Computed values

Formula	Symmetry	Case	Method	Result	experimental value
TiO2	P-31m	-	r²SCAN+U+rVV10	cell volume per atom 10 Å³/atom	TiO2 (P42/mnm): volume = 10.39 Å³/atom (300 K, diffraction)
SrYSnSb3	P-3m1	-	r²SCAN	theoretical density 5.64 g/cm^3; ΔE vs. competing phases 29 meV per atom	-
CuZr2N3	Pnma	no spin	r²SCAN	calculated VBM–CBM gap 0.6 eV	-
Ta4N	P2/m	-	r²SCAN	cell volume per atom 15 Å³/atom	-
Fe2Bi2O5	Pna21	-	r²SCAN+U+rVV10	magnetization M 0.0 μB/atom	-
PdMnGe2	P21/m	-	r²SCAN	E_f -0.2 eV per atom	-
Cu3Ir18Ta19(001)	P4/nmm	-	r²SCAN	vacuum work function 4.2 eV	-
Pd3CoMoP5	Pmn21	-	r²SCAN+rVV10	theoretical density 7.09 g/cm^3; ΔE vs. competing phases 176 meV per atom; E_coh per atom 4.59 eV per atom; total density of states (TDOS) at EF 0.45 per eV per atom	-
MoGaLi2O4	P2/c	-	r²SCAN+U	magnetization M 0.0 μB/atom	-
Zr3Sc2O4N2I4	P-3m1	-	HSE	calculated minimum direct band gap 2.81 eV; calculated band gap with SOC 1.62 eV	-
MgCs2Ge4(012)	Pccn	-	r²SCAN	γ_surf 0.1 J/m2	-
FeCu3La4O12	R-3	-	r²SCAN+U	magnetization M 0.1 μB/atom	-
Co2FeMn	P4/mmm	-	r²SCAN	theoretical density 8.27 g/cm^3; ΔE vs. competing phases 15 meV per atom; E_coh per atom 4.54 eV per atom; total density of states (TDOS) at EF 0.32 per eV per atom	-
Heusler MnCo2Sb(110)	-	-	r²SCAN	γ_surf 1.6 J/m2	-
Mn3Ni2O8	C2/m	-	r²SCAN	E_f -1.8 eV per atom	-
Ti2Fe2O7	C2/m	-	r²SCAN+U	E_f -2.5 eV per atom	-
cubic antiperovskite Mg3AsN	-	-	diffusion Monte Carlo on cohesion (with LDA's fixed nodes, against r²SCAN)	change in cohesive energy on going from DFT to diffusion QMC -0.17 eV per atom	-
NaBO2	R-3c	-	r²SCAN	magnetization M 0.0 μB/atom	-
SrInRuO5	C2/c	-	r²SCAN+rVV10	calculated minimum direct band gap 1.26 eV	-
Fe9Lu2B	P6/mmm	-	r²SCAN	theoretical density 8.81 g/cm^3; E_coh per atom 4.83 eV per atom; total density of states (TDOS) at EF 0.507 per eV per atom	-
Sc2S3	C2/c	-	r²SCAN+rVV10	E_f -2.2 eV per atom	Sc2S3 (Fddd): formation enthalpy = -1171.5 kJ/mol (298 K)
Mn7OF12	P-4	-	r²SCAN+U+rVV10	max. atomic moment 4.08 Bohr magnetons; saturation magnetization 0.00 T	-
Ba3N2	C2/m	-	r²SCAN	theoretical density 4.56 g/cm^3; E_coh per atom 3.73 eV per atom; total density of states (TDOS) at EF 0.478 per eV per atom	Ba3N2 (phase not stated): density = 4.78 g/cm³ (298 K)
RuFeCo2S5	P21	-	r²SCAN+rVV10	theoretical density 5.53 g/cm^3; ΔE vs. competing phases 93 meV per atom; E_coh per atom 4.61 eV per atom; total density of states (TDOS) at EF 0.10 per eV per atom	-